Simulation summary

We ran SevenNet-l3i5 (machine-learned potential) on intermetallic NbMoAl4 (F222) and found that its formation energy is -0.30 eV/atom. When a 2D slab of chromium bromide (CrBr3) is calculated with HSE06 hybrid DFT, the electron affinity is 4.58 eV. When Br1 Co1 P1 Rb1 (Cc) is calculated with DFT (PBE), the largest spin moment on one atom is 1.510 μB. When Be1 Cd1 S1 Se1 (P3m1) is calculated with PBE+D3(BJ), the shear modulus (Hill average) is 25.02 GPa, the Young's modulus (Hill average) is 66.25 GPa, the elastic constant C11 is 83.60 GPa, the elastic constant C12 is 43.44 GPa and the elastic constant C13 is 41.64 GPa. When I4 S1 Sb4 Se3 (Pm) (-1% uniaxial strain along [100]) is calculated with PBE+D3(BJ), the energy relative to the unstrained cell is 0.290 meV/atom and the uniaxial stress, positive in tension is -0.291 GPa. We ran HSE03 on Mn1 Sb2 Se4 (C2/m) (spins ferromagnetic) and found that its net magnetic moment is 0.71 μB/atom. When a 2D slab of Ge1 Sb2 Te4 (+2% uniaxial strain along a shortest lattice vector) is calculated with RPBE, the ionization energy is 4.67 eV. We ran r2SCAN meta-GGA on Cd3MnTe4 (Pmm2) (+4.5% biaxial strain in the (001) plane) and found that its lattice constant a is 4.802 Å, its lattice constant b is 9.611 Å, its lattice constant c is 6.071 Å, its density is 5.349 g/cm³, its mean distance to the nearest neighbour is 2.815 Å and its shortest distance from Te to its first shell of neighbours is 2.767 Å. When Br2 I1 Tl3 (P-6m2) (+0.5% uniaxial strain along [0001]) is calculated with HSE06@PBE, the calculated band gap is 2.20 eV. We ran DFT (PBEsol) on Al2 As1 P1 (R3m) and found that its volume is 21.7 Å³/atom. When Cd1 Hg1 S1 Se1 (R3m) (at 2 GPa) is calculated with DFT (PBEsol), the volume is 26.0 Å³/atom. We ran r2SCAN meta-GGA on a 2D slab of In4 S2 Se1 Te1 (remark: doubtful) and found that its ionization energy is 5.92 eV. When Ba2 O6 Sb1 V1 (Amm2) is calculated with DFT (PBE), the formation energy is -2.40 eV/atom. When C5 Si4 V1 (P3m1) is calculated with PET-OMat-S (machine-learned potential), the shear modulus (Hill average) is 126.9 GPa, the Young's modulus (Hill average) is 314.9 GPa, the elastic constant C11 is 425.0 GPa, the elastic constant C12 is 104.6 GPa, the elastic constant C13 is 78.08 GPa and the elastic constant C33 is 454.1 GPa. When potassium cadmium chloride (KCdCl3) (Pm-3m) is calculated with HSE06 hybrid DFT, the calculated smallest direct gap is 3.477 eV. We ran DFT (PBEsol) on magnesium cobalt oxide (MgCoO2) (R-3m) (at 6 GPa) and found that its density of states at the Fermi level is 0.635 states/eV per atom, its mean Fermi velocity is 1.522 10⁵ m/s, its spin polarisation near the Fermi level is -100 % and its largest spin moment on one atom is 2.493 μB. We ran GFN1-xTB (tight binding) on wurtzite SiGe (+2.4% biaxial strain in the (0001) plane) (remark: without LO-TO splitting) and found that its highest zone-center phonon frequency is 318 cm-1. In the lab, Si0.5Ge0.5 (diamond-type random alloy, Fd-3m) shows a highest zone-centre phonon of 490 cm⁻¹ (film, 300 K, Raman scattering). We ran HSE06@PBE on Ag2 Br1 Cl1 (R-3m) and found that its calculated smallest direct gap is 2.046 eV. We ran LAK on Ag2CdPb (F-43m) and found that its volume is 24.3 Å³/atom. When Al5 B2 P7 (Imm2) (+1.5% biaxial strain in the (001) plane) is calculated with DFT (PBE), the calculated smallest direct gap is 0.884 eV. When Sc2InAlN4 (P2/m) (-1.5% biaxial strain in the (001) plane, other dimensions held) is calculated with revTPSS, the calculated band gap is 1.31 eV. We ran DFT (PBEsol) on L12 Ni3Pt and found that its volume is 11.7 Å³/atom. When anatase-type SnO2 (I41/amd) is calculated with DFT-LDA, the volume is 13.7 Å³/atom. As measured, SnO2 (P42/mnm) has a volume of 11.97 Å³/atom (diffraction). We ran GW (G0W0 from PBE) on indium gallium aluminum phosphide (In2GaAlP4) (P-4m2) (+0.5% biaxial strain in the (001) plane) and found that its calculated band gap is 1.94 eV. Measurements on unstrained Al0.25Ga0.25In0.5P (alloy, F-43m) find a band gap of 2.25 eV (disordered alloy, at direct-indirect crossover composition).